Calculated properties

* CuPt$_{2}$Pd [P4/mmm]: DFT (PBEsol) atomic volume 14.0 Å³ per atom
* AgAlO$_{2}$ (silver aluminium oxide) [Pna2$_{1}$]: DFT (PBEsol) atomic volume 12.6 Å³ per atom [measured: volume 12.73 Å³/atom (diffraction)]
* RbKTe5 [Cm]: PET-OMat-S (machine-learned potential) atomic volume 40.2 Å³ per atom
* InAlB2N4 [I-42m]: PET-OMAD-S (machine-learned potential) atomic volume 9.0 Å³ per atom
* SnInTi$_{6}$ [P-6m2]: DFT (LDA) atomic volume 16.9 Å³ per atom
* Na$_{2}$Sb$_{2}$STe$_{2}$Se [P1]: DFT (PBEsol) atomic volume 28.9 Å³ per atom
* InGeI$_{2}$Br [Cm]: r2SCAN+rVV10+SOC atomic volume 34.8 Å³ per atom
* D022 tantalum trialuminide, (001) in-plane biaxial strain of +1%: hybrid DFT (HSE06) atomic volume 15.9 Å³ per atom [measured: unstrained TaAl3 (I4/mmm): volume 15.75 Å³/atom (293 K, diffraction)]
* 3R-WS2 [R3m], at 1 GPa: HSE06+D3(BJ) atomic volume 16.4 Å³ per atom [measured: WS2 (R3m) at ambient pressure: volume 17.74 Å³/atom (diffraction)]
* TiAl$_{4}$O$_{8}$ [C2/m]: hybrid DFT (HSE06) atomic volume 10.1 Å³ per atom
* ZnPd$_{6}$Nb [P4/mmm]: DFT (r2SCAN) atomic volume 14.9 Å³ per atom
* Ti2ZnGa5 [Cmmm]: hybrid DFT (HSE06) atomic volume 15.5 Å³ per atom
* ordered PbSe$_{0.5}$S$_{0.5}$ [P4/mmm]: PET-OMAD-S (machine-learned potential) atomic volume 27.1 Å³ per atom
* La$_{3}$AsP [C2/m]: r2SCAN+D3(BJ)-ATM atomic volume 32.7 Å³ per atom
* CrVMoTaC$_{2}$ [P4mm], uniaxial [110] strain of -2%: hybrid DFT (HSE06) atomic volume 11.1 Å³ per atom
* BaAgP [P63/mmc]: optB88-vdW atomic volume 26.7 Å³ per atom [measured: volume 25.76 Å³/atom (diffraction)]